Static dielectric constant: calculated and measured

### LaLuO3 (Pnma)
| source | value | notes |
|---|---|---|
| PBEsol | 35.06 | calculated |
| r²SCANh | 30.7 | calculated |
| HSE06 | 32.2 | calculated |
| HSEsol | 30.5 | calculated |
| r2SCAN | 32.3 | calculated |
| lab | 22 | perovskite, single crystal |

### monoclinic SmPO4
| source | value | notes |
|---|---|---|
| r2SCAN | 11 | calculated |
| PBE | 12.4 | calculated |
| r²SCAN0 | 10.3 | calculated |
| HSE06 | 11.3 | calculated |
| LDA | 10.9 | calculated |
| PBE0 | 11.1 | calculated |
| PBEsol | 11.6 | calculated |
| HSEsol | 10.6 | calculated |
| lab | 11.1 | ceramic, at microwave frequency |

### perovskite KZnF3
| source | value | notes |
|---|---|---|
| revPBE+D3 | 9.67 | calculated |
| PBE0 | 9.29 | calculated |
| r²SCAN+D3 | 8.09 | calculated |
| LDA | 9.34 | calculated |
| PBEsol | 9.579 | calculated |
| HSE06 | 9.32 | calculated |
| r2SCAN | 8.34 | calculated |
| PBE | 10.6 | calculated |
| lab | 8.6 | single crystal, infrared reflectivity at room temperature |
| lab | 8.85 | - |

### RbTiPO5 (Pna21)
| source | value | notes |
|---|---|---|
| PBEsol | 19.89 | calculated |
| lab | 13 | orthorhombic, single crystal, effective value |